Calculated properties

[PBE0] A15 triniobium tin: formation energy per atom = -0.3 eV/atom; vs expt.: NbSn0.3333 (alloy, Pm-3n): formation enthalpy -21.59 kJ/mol (298 K, Knudsen effusion mass spectrometry at high temperature)
[LAK] FeB-type titanium monosilicide (Pnma): formation energy per atom = -0.7 eV/atom; vs expt.: formation enthalpy -39.2 kcal/mol (298 K)
[HSE06] CsCuS6 (P-1): formation energy per atom = -0.4 eV/atom
[MS2] rock-salt AgBr (Fm-3m): formation energy per atom = -0.2 eV/atom; vs expt.: formation enthalpy -100.37 kJ/mol (298 K)
[LDA] Ti4Ni2O (Fd-3m): formation energy per atom = -1.2 eV/atom
[rVV10] Sr2Co2O5 (Ima2): formation energy per atom = -2.0 eV/atom
[vdW-DF3-opt2] La5Si3 (I4/mcm): formation energy per atom = -0.6 eV/atom
[revPBE+D3] CsLu7S11 (Cmce): formation energy per atom = -2.1 eV/atom